BaAuMg2Si (I4mm, no. 107) was studied in PET-OMat-S (machine-learned potential), where its atomic volume equals 24.9 Å3/atom.
Within DFT (PBEsol), Ag2Ga2SeSTe2 (C2, no. 5) is found to have an electron effective mass of 0.07 m_e.
Within DFT-LDA, CaInSe2 (P4/mmm) is found to have an incompressibility of 61 GPa.
WRu2Li (Fm-3m, no. 225) was studied in PBEsol+DMFT, where its max. long-lived d moment (PM state) equals 0.059 Bohr magnetons, its largest instantaneous d-shell magnetic moment equals 1.481 Bohr magnetons and its quasi-particle mass in units of the bare band mass equals 1.088.
Within HSE12s, GaSi5 (P-6m2, no. 187) (fixed GaAl5 cell) is found to have a density of states N(E) averaged over approximately E_F ± 0.2 eV of 0.383 states/eV per atom.
Within DFT (PBEsol), WN (tungsten mononitride) (Pnma, no. 62) is found to have a mass per unit volume of 16.43 g/cc, a mean nearest-neighbour distance of 2.158 Å, a length of lattice vector a of 5.742 Å, a lattice constant b of 2.831 Å, a cell parameter along the c axis of 4.921 Å and a smallest separation between any tungsten atom and another atom of 2.158 Å. As measured, WN (phase not stated) has a density of 15940 kg/m³, or 15.94 g/cm³.
Within SG4, silicon-III (under uniaxial strain of -1.5% in the [001] direction) is found to have a computed energy gap of 0.00 eV. Experimentally, unstrained Si (BC8, Ia-3) has a band gap of 0.03 eV (direct).
Within DD-r²SCANH, Ga5As3Se3 (Pmm2, no. 25) is found to have a computed energy gap of 1.55 eV. Experimentally, Ga2.5As1.5Se1.5 (alloy, sphalerite, F-43m) has a band gap of 1.6 eV (conductivity and Hall vs temperature).
Within HSE06 hybrid DFT, Te (tellurium) (P3121, no. 152) (uniaxially strained by +1% along [0001], zero transverse strain) is found to have a mean nearest-neighbour distance of 2.797 Å, a shortest Te–neighbor distance in the first coordination shell of 2.797 Å and a longest Te–neighbour distance in the first coordination sphere of 2.797 Å.
WTaMoRu (P4mm, no. 99) was studied in SevenNet-l3i5 (machine-learned potential), where its min. optical phonon freq. at Γ (imag. as negative) equals 89.10 cm⁻¹.
Mg2HgPb (Fm-3m, no. 225) was studied in BLYP, where its min. optical phonon freq. at Γ (imag. as negative) equals 43.62 cm⁻¹.
Within r²SCAN+SOC, TaWRu4Pt2 (C2/m) is found to have a density of states N(E) averaged over approximately E_F ± 0.2 eV of 0.667 states/eV per atom.
SrS2 (strontium disulfide) (I4/mcm, no. 140) was studied in HSE12, where its atomic volume equals 23.9 Å3/atom.
Within PBEsol+SOC, Gd3CoSn (Pm-3m, no. 221) is found to have a density of states N(E) averaged over approximately E_F ± 0.2 eV of 0.939 states/eV per atom, a maximum site-projected spin moment of 6.779 Bohr magnetons and a maximum on-site orbital magnetic moment (absolute value) of 0.054 Bohr magnetons.
Within WC, LiNbRhGa (F-43m, no. 216) is found to have an atomic volume of 14.1 Å3/atom.
MgAu2Al (P4/mmm, no. 123) was studied in PET-OMat-S (machine-learned potential), where its polycrystalline shear modulus in the Voigt-Reuss-Hill approximation equals 23.80 GPa, its Young's modulus (Voigt–Reuss–Hill average) equals 65.78 GPa, its C11 equals 109.5 GPa, its C12 equals 86.71 GPa, its C13 equals 83.41 GPa and its C33 equals 108.0 GPa.
LaAu4In (F-43m, no. 216) was studied in SOGGA, where its polycrystalline shear modulus in the Voigt-Reuss-Hill approximation equals 28.93 GPa, its Young's modulus (Voigt–Reuss–Hill average) equals 80.52 GPa, its C11 equals 143.1 GPa, its C12 equals 114.5 GPa, its C44 equals 46.29 GPa and its Voigt-Reuss-Hill Poisson ratio ν_VRH equals 0.392.
Within r2SCAN meta-GGA, Sc2ZrPdPt2 (C2/c, no. 15) ((001) in-plane biaxial strain of +2%, no out-of-plane cell relaxation) is found to have a density of states N(E) averaged over approximately E_F ± 0.4 eV of 0.500 states/eV per atom, a strain-induced change in total energy of 14.38 meV atom⁻¹ and an average of the two in-plane principal stresses (tension taken as positive) of 5.836 GPa.
Within DFT (PBEsol), Ba2ScAlO5 (Imma) is found to have a Debye temperature from elastic constants of 478.7 K.
Within HSE06 hybrid DFT, RhBiS (P213) is found to have a computed energy gap of 0.93 eV.
Within r2SCAN meta-GGA, Zn4Pb2Se4TeS (Cm) is found to have an atomic volume of 27.9 Å3/atom.
Within HSE06 hybrid DFT, CsK2Bi (Fm-3m, no. 225) is found to have a computed energy gap of 0.93 eV.
TiN (P63/mmc) was studied in RPA@PBEsol (remark: doubtful: it includes the strain energy of another functional's geometry), where its energy relative to the rock-salt phase equals 180.8 meV atom⁻¹.
Within SCAN, MgZn2S3 (I-4m2, no. 119) (under 3 GPa) is found to have a computed energy gap of 3.18 eV.
Within SevenNet-l3i5 (machine-learned potential), Hf4ZnSnC2 (P-6m2, no. 187) is found to have an atomic volume of 17.0 Å3/atom.
1T-PdSe2 (P-3m1) (-2% uniaxial strain along [0001]) was studied in DFT (PBEsol), where its atomic volume equals 19.0 Å3/atom. When unstrained PdSe2 (Pbca) is measured, the volume is 21.20 Å³/atom (diffraction).
Within DFT-LDA, VIrGa (I4mm, no. 107) (remark: doubtful: it includes the strain energy of another functional's geometry) is found to have a ΔE_f of -0.41 eV atom⁻¹.
ZnHgTe2 (P-4m2, no. 115) was studied in DFT (PBEsol) (remark: without LO-TO splitting), where its highest phonon wavenumber at q = 0 (without LO–TO splitting) equals 172 cm⁻¹.
HfCuZn6 (P4/mmm, no. 123) was studied in SevenNet-0 (machine-learned potential) (remark: doubtful: it relaxed to a cell whose proportions differ from the given one's by over 8%), where its min. optical phonon freq. at Γ (imag. as negative) equals 66.16 cm⁻¹.
ScHfTi2N4 (P2/m, no. 10) was studied in MS0, where its density of states N(E) averaged over approximately E_F ± 0.2 eV equals 0.346 states/eV per atom.
HfZrN2O (I4mm) was studied in MACE-MPA-0 (machine-learned potential), where its polycrystalline shear modulus in the Voigt-Reuss-Hill approximation equals 30.47 GPa, its Young's modulus (Voigt–Reuss–Hill average) equals 84.68 GPa, its C11 equals 147.7 GPa, its C12 equals 125.5 GPa, its C13 equals 101.2 GPa and its C33 equals 202.5 GPa.
InGaS2Se (Cm, no. 8) ((001)-plane biaxial strain: +1.5%) was studied in MACE-MPA-0 (machine-learned potential) (remark: without LO-TO splitting), where its highest phonon wavenumber at q = 0 (without LO–TO splitting) equals 306 cm⁻¹.